We ran LDA on GeI3 (space group R-3) (P = 8 GPa) and found that its volume per atom is 28.8 Å3/atom.

When La3RuGa (space group Fmmm) is calculated with PET-MAD-S 1.6 (machine-learned potential), the volume per atom is 26.0 Å3/atom.

As measured, Nb3Au2 (I4/mmm) has a volume of 17.34 Å³/atom (diffraction). When Nb3Au2 (space group I4/mmm) is calculated with PET-MAD-S 1.6 (machine-learned potential), the volume per atom is 17.8 Å3/atom.

We ran MACE-MPA-0 (machine-learned potential) on TaTi2O6 (space group P312) and found that its volume per atom is 11.0 Å3/atom.

We ran PET-MAD-S 1.6 (machine-learned potential) on Sc6BC (space group P2/m) and found that its volume per atom is 20.5 Å3/atom.

We ran PBEsol on CsRbCd2Bi2 (space group P4mm) and found that its volume per atom is 36.5 Å3/atom.

When Sc6S (space group P-31m) is calculated with PBEsol, the volume per atom is 22.8 Å3/atom.

When NbCoGe (space group Pnma) is calculated with PBEsol, the volume per atom is 13.7 Å3/atom.

When HfTaO4 (space group C2/m) is calculated with PBEsol, the volume per atom is 13.7 Å3/atom.

When HfTi3Si2 (space group Fmm2) is calculated with PET-OMat-S (machine-learned potential), the volume per atom is 16.5 Å3/atom.

Measurements on unstrained MnMoO4 (C2/m) find a volume of 14.23 Å³/atom (diffraction). We ran MACE-MPA-0 (machine-learned potential) on wolframite-type manganese molybdate (under biaxial strain of -1.5% in the (001) plane) and found that its volume per atom is 11.9 Å3/atom.

When V2IrRh (space group Cmmm) is calculated with r2SCAN, the volume per atom is 13.5 Å3/atom.

When Ti6Al2O (space group P-3m1) (P = 6 GPa) is calculated with PBEsol, the volume per atom is 14.1 Å3/atom.

We ran r2SCAN on CaLaFe4Si4 (space group P4/mmm) and found that its volume per atom is 15.7 Å3/atom.

When CdSe (P63mc) is measured, the volume is 28.05 Å³/atom (diffraction). When zinc blende cadmium selenide is calculated with LDA, the volume per atom is 27.5 Å3/atom.

We ran PET-OMat-S (machine-learned potential) on IrAg2Ni (space group I4/mmm) and found that its volume per atom is 15.2 Å3/atom.